Simulation summary

| Formula | Symmetry | System | Functional | Remark | Result | lab value |
|---|---|---|---|---|---|---|
| Ti2Hf3Nb2C7 | Imm2 | at 5 GPa | PET-MAD-S 1.6 (machine-learned potential) | - | atomic volume 11.2 Å³/atom | - |
| ordered HgSe0.5Te0.5 | R-3m | fixed Pb2SeTe cell | DFT (r2SCAN) | - | calculated bandgap 0.00 eV | - |
| Se3As2S11 | P-1 | - | PBE+D3 | doubtful | directionally averaged hole effective mass (harmonic mean) 1.400 mₑ | - |
| LiAsO3 | R-3c | - | DFT-PBEsol | without LO-TO splitting | highest-frequency Γ mode without LO–TO splitting 881 cm-1 | - |
| MgIn2HfO6 | P-3m1 | - | DFT-PBEsol | - | calculated bandgap 1.46 eV | - |
| Ta2NbVO10 | Pm | - | DFT (r2SCAN) | doubtful | electron effective mass 2.06 mₑ | - |
| SiTeI2 | C2/m | - | rev-vdW-DF2 | - | ΔHf -0.10 eV/atom | - |
| Y3InN4 | R-3m | -2.4% strain along the [0001] axis, no transverse cell relaxation | DFT-PBEsol | - | calculated Eg (direct) 1.437 eV | - |
| CdZn3SO3 | Pm | under biaxial strain of -0.75% in the (001) plane | PET-OMat-S (machine-learned potential) | - | energy difference ΔE with respect to the unstrained lattice 0.747 meV per atom; average in-plane stress (tensile positive) -0.941 GPa | - |
| Mn6InZnN2 | P4/mmm | fixed Mn6AgZnN2 cell | DFT-PBEsol | - | density of states N(E) averaged over approximately EF ± 0.2 eV 0.814 states/eV per atom; spin polarisation of the electronic states near the Fermi level -22.36 %; largest atomic spin magnetic moment 1.295 μ_B | unstrained Mn6InZnN2 (alloy, Pm-3m): ordered moment 2.49 μB (for Mn, 10 K, neutron powder diffraction) |
| ordered Cs0.5Rb0.5H | R-3m | - | PBE+D3 | - | elastic constant C33 18.46 GPa; elastic constant C44 8.69 GPa; ν_VRH 0.187; polycrystalline longitudinal sound velocity 2.541 km/s; transverse acoustic velocity vT in polycrystalline form 1.577 km/s; Debye characteristic temperature from elastic data 166.7 K | - |
| ordered Hf0.75Zr0.25O2 | Pmm2 | under biaxial strain of -1.5% in the (010) plane | r2SCAN+rVV10 | - | energy difference ΔE with respect to the unstrained lattice 5.227 meV per atom; average in-plane stress (tensile positive) -5.174 GPa | - |